compound & symmetry & case & method & calculated band gap [eV] & observed \\
\hline
monoclinic ordered Mg₀.₂₅Zn₀.₇₅O & Pm & sheared by +4.5% between the [100] and [001] axes & SCAN & 1.65 & Mg0.25Zn0.75O (alloy, P63mc): band gap 3.83 eV (film, optical absorption) \\